Simulation summary

compound	symmetry	case	functional	remark	result	observed
Ga2Se5	C2/c	-	a calculation of effective masses (r2SCAN on HSE06+D3's structure, without spin-orbit coupling)	or more	hole effective mass in the heaviest direction 50 mₑ	-
Cr2Cu5O10	P-1	-	r2SCAN+U	without scattering by spins	κph,a (300 K, r2SCAN+U BTE) 2.99 W/m·K; r2SCAN+U phonon thermal conductivity in the b direction at 300 K from the Boltzmann transport equation 2.14 W/m·K; c-axis lattice thermal conductivity at 300 K from the Boltzmann transport equation with r2SCAN+U 2.85 W/m·K; lattice thermal conductivity along the most conductive direction at 300 K (BTE, r2SCAN+U) 3.93 W/m·K; average lattice thermal conductivity of the isotopically pure crystal at 300 K (BTE, r2SCAN+U) 2.77 W/m·K	-
brownmillerite tetracalcium aluminoferrite	-	-	r2SCAN+U	-	lowest Γ-point optical vibrational wavenumber 74 cm^-1	-
CoCu3Y4	Pm	-	r²SCAN	-	computed electronic band gap 0.0 eV	-
Mo7Tc	P4/mmm	-	r²SCAN	-	modulus of rigidity 124 GPa; elastic modulus (E) 325 GPa	-
Mg4STe3	Pmm2	-	HSE06	-	electronic contribution to the dielectric constant 4.73; lowest Γ-point optical vibrational wavenumber 50 cm^-1; highest phonon frequency at Γ with the non-analytical term correction 351 cm^-1	-
ZrTa2N	P4/nmm	(110) surface	r²SCAN	-	specific surface energy 2.2 J m-2	-
chalcopyrite CuGaTe2	I-42d	-	r²SCAN	-	highest piezoelectric coupling k² for thickness-longitudinal vibration 0.2 %; d33,max 1.9 pC/N; largest e33 over all crystal orientations 0.14 C m⁻²; largest transverse piezoelectric stress coefficient e31,f of a film clamped in plane 0.12 C m⁻²; piezoelectric voltage coefficient g33 along the direction of its maximum 15.6 mV m/N; maximum energy harvesting figure of merit e31,f²/ε 0.1 GPa	-
RuRh8	I4/mmm	-	anisotropic Eliashberg theory in r2SCAN	-	Tc (anisotropic Eliashberg, r2SCAN, any SOC correction included) 0.1 K	-
CaIn2	P6_3/mmc	-	r²SCAN	-	r2SCAN square-wire resistivity ρ (w = 8 nm, T = 300 K, any SOC correction included) 85.0 μΩ·cm; τ_Drude (300 K, r2SCAN, SOC-corrected where applicable) 38.9 fs; phonon contribution to the resistivity at 77 K from Ziman's formula with the r2SCAN functional and any spin-orbit coupling (SOC) correction 5.90 μΩ·cm; unscreened plasma frequency (r2SCAN, spin-orbit corrected where applicable) 2.02 eV; temperature coefficient of the phonon-limited resistivity at 300 K (r2SCAN, with any spin-orbit correction) 0.349 % per K; ρ_max/ρ_min over crystal directions 2.21	-
LaMnInO5	Pbam	-	r2SCAN+U	-	modulus of rigidity 66 GPa; elastic modulus (E) 174 GPa	-
mercury ferrite	Fd-3m	-	r2SCAN+U	-	energy gain of noncollinear order over the lowest collinear state 0.0 meV per magnetic atom; stabilisation energy of non-collinear magnetic order at fixed crystal structure 0.0 meV per magnetic atom; E(lowest coplanar or collinear) − E(noncoplanar) 0.0 meV per magnetic atom; stabilisation energy of the lowest-energy order found (collinear or non-collinear) with respect to the candidate's own magnetic order 0.0 meV per magnetic atom; net moment per magnetic atom from an unconstrained noncollinear calculation 0.00 μ_B; net magnetization after relaxing the spin orientations 0.00 T	-
OsSbTe	P2_1/c	-	r²SCAN	-	K0 132 GPa	-
tellurium trioxide	R-3c	-	G0W0 with the Bethe-Salpeter equation (from r2SCAN)	-	computed optical energy gap from BSE on top of G0W0 3.17 eV; energy of the lowest-lying direct excitonic state at the G₀W₀+BSE level 3.20 eV; computed binding energy of the exciton associated with the optical gap 0.30 eV	band gap 3.1 eV (reanalysis of a published diffuse reflectance spectrum)
cobalt sulfate	Cmcm	-	HSE06	without scattering by spins	phonon thermal conductivity along a at 300 K from the BTE with HSE06 force constants 5.78 W/m·K; κL along b at 300 K (BTE, HSE06) 4.43 W/m·K; κL,c (300 K, BTE, HSE06) 3.67 W/m·K; mean phonon thermal conductivity κph at 300 K for isotopically pure material (Boltzmann transport, HSE06) 4.65 W/m·K; largest eigenvalue of the κl tensor at 300 K (HSE06 + BTE) 5.78 W/m·K	-
AgCuHgSiTe4	I-4	-	r²SCAN	-	V/N 30 Å³/atom	-
B19 IrMo	-	-	r2SCAN, from the Fermi surface	-	⟨ωp⟩ 6.85 eV	-
GeSc4Te3	Cmmm	-	PBEsol	-	V/N 23 Å³/atom	-
Mg2P2Sr	P-3m1	-	AMSET without the carriers' screening of phonons (r2SCAN's bands fitted to HSE06's, with spin-orbit coupling)	-	relative contribution of polar optical phonons to electron scattering in the pure crystal at 600 K 96 %; ratio of the maximum n-type power factor along the best axis to the worst-axis power factor at the same carrier concentration (AMSET, 600 K) 4.0; maximum n-type power factor along the best axis at 600 K (AMSET) 25.5 μW/(cm K²); n-type electrical conductivity from AMSET at a carrier density of 10¹⁹ cm⁻³ and T = 600 K 35 S/cm; AMSET-calculated mobility at 600 K for an electron concentration of 10¹⁹ cm⁻³ 22 cm²/(V s)	-
β-Mg3As2	P-3m1	-	r²SCAN	-	ion-clamped dielectric constant (r²SCAN) 8.88	-
CaRuO3	Pnma	-	r²SCAN	-	TDDFT absorption depth at 30.4 nm 11.0 nm; TDDFT absorption depth at 58.4 nm 7.6 nm; reflectivity at 30.4 nm (TDDFT) 3.61 %; reflectivity at 58.4 nm (TDDFT) 8.5 %	-
HgSSeZn	R3m	-	phonons at Γ and the response to a field (r2SCAN+rVV10)	-	εs (AMSET input) 14.2; ħω_po 22 meV	-
CdGeO3	C2/c	-	strained cells' stresses (r2SCAN)	-	longitudinal modulus CL as entered in AMSET 162 GPa	-
(100) β-gallium(III) selenide surface	Cc	-	r²SCAN	may be polar	specific surface energy 0.5 J m-2	-